thallium oxychloride (TlOCl) (space group Pmmn), two-dimensional crystal, 2 layers | HSEsol | calculated Eg^dir 2.446 eV
Pb₃SSe₂ (space group P2₁/m) | HSEsol | calculated Eg^dir 0.729 eV
Ti₂ZrSe₆ (space group C2/m) | HSE06+D3(BJ) (remark: doubtful) | calculated Eg^dir 0.422 eV
GaAlNAs (space group Pmn21), (100) surface, 13.9 Å film | HSE06 | calculated Eg^dir 1.488 eV
Zn₂TlCsSb₂(112̄0) slab (space group P3̄m1), 4.5 Å film | HSE06 | calculated Eg^dir 1.514 eV
ordered MgSe₀.₅Te₀.₅(112̄0) slab (space group R3m), 19.7 Å film | r2SCAN | calculated Eg^dir 2.702 eV
YHOSe (space group P21/m), (110) surface, 12.5 Å film | r2SCAN | calculated Eg^dir 2.362 eV
Zr₂HfS₃Te₃ (space group P1), two-dimensional crystal, 3 layers | HSE06+D3(BJ) (remark: doubtful) | calculated Eg^dir 0.474 eV
MgZn3S3Se (space group P3m1), (11-20) surface, 7.8 Å film | HSE06 | calculated Eg^dir 3.592 eV
BiSc₂SbTe₆ (space group Cm), two-dimensional crystal, 2 layers | LDA | calculated Eg^dir 0.894 eV
LaSeCl (space group Pnma), (100) surface, 15.0 Å film | HISS | calculated Eg^dir 2.468 eV
BeNaP(100) slab (space group P4/nmm), 9.4 Å film | HSE06 | calculated Eg^dir 1.834 eV
TiMgLi₂O₄(100) slab (space group I4̄m2), 8.1 Å film | HSEsol | calculated Eg^dir 4.893 eV
Tl₂SeBr₆(101) slab (space group I4/m), 17.7 Å film | LDA | calculated Eg^dir 1.821 eV
TaYN₂O (space group Pmc2₁) | HISS+SOC | calculated Eg^dir 4.299 eV [experiment: TaYN2O (alloy, Pnma): band gap = 2.1 eV (diffuse reflectance)]
ordered Mg₀.₅Hg₀.₅S (space group Pmc2₁) | rSCAN | calculated Eg^dir 1.625 eV
IrCuK₂H₆(112̄0) slab (space group P3̄m1), 11.3 Å film | HSE06 | calculated Eg^dir 2.858 eV
ordered Si₀.₅Sn₀.₅(112̄0) slab (space group P6₃mc), 8.4 Å film, hydrogen-capped | WC | calculated Eg^dir 1.676 eV
NaGeBiTe₃ (space group P3m1) | r2SCAN+rVV10 | calculated Eg^dir 1.354 eV
ZnSr₂O₂I₂ (space group I4/mmm), two-dimensional crystal, 3 layers | HSE06+D3 | calculated Eg^dir 4.100 eV
Ra2TlTaO6 (space group Fm-3m) | HSE06 | calculated Eg^dir 3.932 eV
Na4SnSe4 (space group P-421c) | WC | calculated Eg^dir 1.458 eV
Ge₆SnSe₈ (space group R3̄) | HSE06 | calculated Eg^dir 0.952 eV
Ag₂CaLi₂As₂(101̄1) slab (space group R3̄m), 7.5 Å film | HISS | calculated Eg^dir 0.990 eV
Cs4TeHI (space group I4mm), (100) surface, 5.6 Å film | HSE06 | calculated Eg^dir 2.497 eV
ordered In₀.₅Ga₀.₅As₀.₇₅Sb₀.₂₅(010) slab (space group Cm), 10.6 Å film | HSEsol | calculated Eg^dir 1.182 eV
Mg₂SrO₃ (space group Immm) | HISS+SOC | calculated Eg^dir 5.972 eV
ordered Cd₀.₄Zn₀.₆S₀.₈Se₀.₂ (space group Imm2) | r2SCAN | calculated Eg^dir 1.755 eV
Cu₂MgSe₂(112̄0) slab (space group R3̄m), 3.9 Å film | HSEsol | calculated Eg^dir 2.348 eV
orthorhombic AgCsCl₂(001) slab, 8.3 Å film | HSE06 | calculated Eg^dir 4.140 eV
Cu2CrS4 (space group I-42m) | HSE12s | calculated Eg^dir 1.429 eV | directionally averaged hole effective mass (harmonic mean) 0.676 m₀
CsBC₂F₈ (space group P2₁/m) | r2SCAN | calculated Eg^dir 7.673 eV